Simulation summary

Calculations on HfGaAl (P4/nmm, no. 129) with r2SCAN (remark: doubtful) yield an ab-plane unscreened plasma frequency of 3.787 eV.
Calculations on AlZr₃ (P6̄m2, no. 187) with HSE06 yield a formation energy from the elements of -0.11 eV atom⁻¹.
With vdW-DF2, we obtain for La4Ga2SiGe5 (C2) (remark: doubtful: it includes the strain energy of another functional's geometry) a mixing energy relative to La₂GaSi₃ and La₂GaGe₃ in the Imm2 structure of 3.531 meV/atom.
Calculations on Ca₄PbO₅ (I4, no. 79) (on the lattice of Sr4PbO5) with r2SCAN (remark: without LO-TO splitting) yield a highest Γ-point phonon frequency of 352 1/cm.
With r2SCAN, we obtain for NiPt5Co2 (I4/mmm) a mean atomic volume of 14.0 Å³/atom.
With rev-vdW-DF2, we obtain for AlSiS (R3̄m, no. 166) a calculated band-gap energy of 0.94 eV.
With r2SCAN, we obtain for MoPt2 (Immm) (+0.8% biaxial strain in the (100) plane) a mean atomic volume of 15.3 Å³/atom. As measured, unstrained MoPt2 (Immm) has a volume of 14.77 Å³/atom (diffraction).
With MACE-MPA-0 (machine-learned potential), we obtain for Hf₂TiMnAl₃ (P6mm, no. 183) (+2% uniaxial strain along [11-20]) (remark: without LO-TO splitting) a highest Γ-point phonon frequency of 371 1/cm.